Formula	Space group	System	Theory	Remark	Result	measured
Cd₂Zn₄SeS₅	P1	-	DFT (LDA)	doubtful: it includes the strain energy of another functional's geometry	E_f -0.76 eV/atom	-
BaSrPd2Ge6	Amm2	-	SCAN+rVV10	-	average volume per atom 20.7 Å3/atom	-
TaB₂F₈	C2/m	-	HSE06+D3(BJ)	-	average volume per atom 14.0 Å3/atom	-
Na	Im3̄m	biaxial ε∥ = -1.5%, (111) plane	EAM (force field)	-	E_strain 0.916 meV per atom; avg. in-plane stress (+ = tension) -0.251 GPa	-
LiH	R3m	-3% biaxial strain in the (0001) plane	r²SCAN+D4	-	E_strain 5.382 meV per atom; avg. in-plane stress (+ = tension) -3.797 GPa	-
Bi₂Sb₄O₈Se	P1̄	same cell size and shape as Bi₂Sb₄O₈S	DD-r²SCANH+SOC	-	computed energy gap 2.94 eV	-
PbZn₂SeTe₂	Cm	-	DFT (r2SCAN)	without LO-TO splitting	highest-frequency Γ mode without LO–TO splitting 220 1/cm	-
Be₂HgSSe₂	Cmc2₁	-	r²SCAN+D3(BJ)	doubtful: it includes the strain energy of another functional's geometry	E_f -0.74 eV/atom	-
YScCu₂Te₄	P2/m	-	r²SCAN+D3(BJ)-ATM	-	orientationally averaged effective hole mass (harmonic average) 0.314 m_0	-
CaMnSiCO₆	R3	-	DFT-PBEsol	doubtful	orientationally averaged effective hole mass (harmonic average) 4.799 m_0	-
HfThCl8	I-4m2	+1.5% biaxial strain in the (110) plane	DFT (r2SCAN)	-	E_strain 1.887 meV per atom; avg. in-plane stress (+ = tension) 0.776 GPa	-
KTaO₃	Pm3̄m	biaxial ε∥ = -1.5%, (110) plane	hybrid DFT (HSE06)	-	computed lowest direct band-gap energy E_dir 4.095 eV	unstrained KTaO3 (Pm-3m): smallest direct gap = 4.15 eV (295 K, spectroscopic ellipsometry)